Computed values

DFT-r2SCAN predicts that the (001) surface of MnP [Pnma] (8.7 Å film) (remark: doubtful) has a work function Φ of 4.93 eV. DFT-r2SCAN predicts that the (100) surface of YNi2Si2 [I4/mmm] (7.9 Å film) has a work function Φ of 4.21 eV. DFT (LDA) predicts that a sheet of graphite (C) [P63/mmc] (1 layer) has a work function Φ of 4.71 eV. Experiment gives C (graphene monolayer, P63/mmc) a work function of 4.4 eV (monolayer, UPS). DFT (LDA) gives a two-dimensional crystal of HfSTe [P3m1] (3 layers) (remark: doubtful) a work function Φ of 4.90 eV. DFT (LDA) predicts that a two-dimensional crystal of TaMoSe$_{4}$ [Pmmn] (2 layers) has a work function Φ of 5.74 eV. DFT (LDA) gives a sheet of HfTe2 [P-3m1] (1 layer) a work function Φ of 4.99 eV. DFT-PBE gives the (110) surface of Ta [Im-3m] (11.6 Å film) a work function Φ of 4.76 eV. Measurements on the (110) surface of Ta (Im-3m) find a work function of 4.8 eV (single crystal, (110) face, linear temperature fit extrapolated to 0 K, thermionic emission). DFT-PBEsol predicts that a (110) slab of L21 Ru$_{2}$TiSn (6.6 Å film) has a work function Φ of 4.44 eV.